{"formula": "Hg4Cd2S3Se3", "sg": "No. 156", "case": "+2.4% biaxial strain in the (0001) plane", "xc": "r2SCAN", "computed electronic band gap [eV]": 0.00}
{"formula": "Y5Ge3", "sg": "No. 193", "experiment": "band gap 0 eV (metallic, no gap)", "xc": "AM05", "computed electronic band gap [eV]": 0.00}
{"formula": "Sr2Al2O5", "sg": "Immm", "xc": "HSE06", "computed electronic band gap [eV]": 3.80}
{"formula": "Hg4SSe2Te", "sg": "P-4m2", "xc": "PBEsol", "computed electronic band gap [eV]": 0.00}
{"formula": "NaTbO2", "sg": "R-3m", "xc": "HLE17", "computed electronic band gap [eV]": 1.39}
{"formula": "brownmillerite In2Ba2O5", "experiment": "optical gap 2.94 eV (at an unstated temperature, by diffuse reflectance spectroscopy, on a polycrystal)", "xc": "HSE06", "computed electronic band gap [eV]": 2.19}
{"formula": "Pd4W", "sg": "No. 166", "xc": "HSE06", "computed electronic band gap [eV]": 0.00}
{"formula": "cubic TaScPb2O6", "sg": "No. 225", "xc": "DD-RSH-CAM", "computed electronic band gap [eV]": 4.65}
{"formula": "cubic BiAlO3", "xc": "HSE06", "computed electronic band gap [eV]": 2.81}
{"formula": "ordered HfZrMo0.75W0.25Ir", "sg": "No. 215", "case": "+1.5% biaxial strain in the (001) plane", "xc": "r2SCAN+SOC", "computed electronic band gap [eV]": 0.00}
{"formula": "α-CrSr2O4", "case": "spins up-up-down", "experiment": "CrSr2O4 (I4/mmm): band gap 0.3 eV (film, in-plane optical conductivity)", "xc": "HSE03", "remark": "doubtful", "computed electronic band gap [eV]": 0.36}
{"formula": "PbMg2Cl6", "sg": "No. 162", "xc": "GLLB-SC", "computed electronic band gap [eV]": 6.73}
{"formula": "Bi3S3O2", "sg": "No. 139", "case": "at 2 GPa", "xc": "evGW@r2SCAN", "computed electronic band gap [eV]": 0.72}
{"formula": "FeSr2BaO5", "sg": "No. 71", "case": "no spin", "xc": "r2SCAN", "computed electronic band gap [eV]": 0.00}
{"formula": "NbV5", "sg": "P-3m1", "xc": "LDA", "computed electronic band gap [eV]": 0.00}
{"formula": "Cl", "sg": "No. 64", "case": "+1.5% uniaxial strain along [100]", "xc": "GW (G0W0 from HSE06)", "remark": "doubtful: the step to a band edge, which was taken from another method's bands, may not hold here", "computed electronic band gap [eV]": 6.97}
{"formula": "Pt3Ag4", "sg": "No. 44", "xc": "GAM", "computed electronic band gap [eV]": 0.00}
{"formula": "anti-CdCl2-type Cs2O", "sg": "R-3m", "case": "-1.5% biaxial strain in the (0001) plane", "experiment": "unstrained Cs2O (R-3m): band gap 2.0 eV (approximate)", "xc": "PBE0@PBE", "computed electronic band gap [eV]": 3.03}
{"formula": "Na4TeO5", "sg": "No. 79", "case": "-0.5% biaxial strain in the (110) plane", "xc": "TPSSh", "computed electronic band gap [eV]": 3.02}
{"formula": "ZnPt4Sc5", "sg": "No. 123", "xc": "MS-PBEl", "computed electronic band gap [eV]": 0.00}
{"formula": "V2SnO6", "sg": "P-31m", "case": "spins alternating (11-20) planes", "xc": "HSE06", "computed electronic band gap [eV]": 1.45}
{"formula": "LuTaS4", "sg": "P2/m", "case": "on the lattice of ScTaS4", "xc": "rVV10", "computed electronic band gap [eV]": 0.00}
{"formula": "C2H10N2S5", "sg": "No. 18", "xc": "rVV10", "computed electronic band gap [eV]": 0.98}
{"formula": "Li2HSbS4", "sg": "No. 1", "xc": "PBEsol", "computed electronic band gap [eV]": 1.85}